Computed values

With r²SCAN, we obtain for AlB2-type MgB₂ a heat of formation of -0.20 eV/atom. When it is measured, the formation enthalpy is -55.66 kJ/mol (calorimetry).
With Boltzmann equation in the hybrid HSE06, we obtain for YS₂ in C2/m, monoclinic a HSE06 BTE fraction of phonon thermal conductivity arising from intermode tunneling at room temperature of 1.43 %, a lattice thermal conductivity anisotropy ratio κ_max/κ_min at room temperature (BTE, HSE06) of 1.25, a lattice contribution to the thermal conductivity at room temperature, minimized over direction (Boltzmann equation, HSE06 hybrid functional) of 7.48 W m-1 K-1, a mean fractional phonon linewidth ⟨Γ/ω⟩ at room temperature from HSE06 of 1.0 % and a Tr(κ_ph)/3 at room temperature at the HSE06 level of 8.25 W m-1 K-1.
Calculations on the (10-10) surface of Sc2BiSe in P63/mmc with r²SCAN yield a work function φ of 3.91 eV.
With r²SCAN, we obtain for Sc₃As₂Se in Immm, orthorhombic a cell volume per atom of 20.5 Å^3/atom.